HSE predicts that CsPrMo2O8 in Pccm, no. 49 (remark: 4f moments left out) has a net moment of 0.00 μB/atom.
r²SCAN gives LuNi4P2 in P42/mnm, no. 136 a calculated band gap of 0.00 eV. Experiment gives it a band gap of 0 eV (a metal, no gap).
GGA-PBE predicts that CsCuCrSe3 in Cmcm, no. 63 has an energy of formation of -0.60 eV/atom.
r²SCAN+rVV10 gives Rb3BP2 in C2/c, no. 15 an energy of formation of -0.54 eV/atom.
r²SCAN+U predicts that FeNbBr6 in C2, no. 5 has a density of 4.19 g/cm³ and an energy above competing phases of 24 meV/atom.
r²SCAN predicts that Na2PuF6 in P-3, no. 147 has an energy of formation of -3.56 eV/atom.
PBEsol+U+V (U and V by linear response) gives Sr4MnO5 in C2/m, no. 12 (element: Mn) a largest moment of an atom by PBEsol+U+V of 3.87 μB.
PET-MAD, anharmonic (SCPH), static frequency at 300 K, on a structure that the potential relaxed and DFT didn't gives ordered FrI0.5Br2.5 in R-3m, no. 166 (temperature: 300) a static frequency of the lowest optical mode at Γ at 300 K by SCPH in a learned potential of 18 cm⁻¹.
r²SCAN predicts that CaTh6Pt3 in P63mc (no spin) has a volume of 28.8 Å³/atom.
GGA-PBE predicts that CsNa5O3 in P4/nmm, no. 129 has a shear modulus of 9 GPa and a Young's modulus of 22 GPa.
r²SCAN+rVV10 gives RaSrAt4 in Pm an energy of formation of -1.69 eV/atom.
r²SCAN+U predicts that Ni3Fe3O8 in Imm2, no. 44 has a density of 5.43 g/cm³ and an energy above competing phases of 40 meV/atom.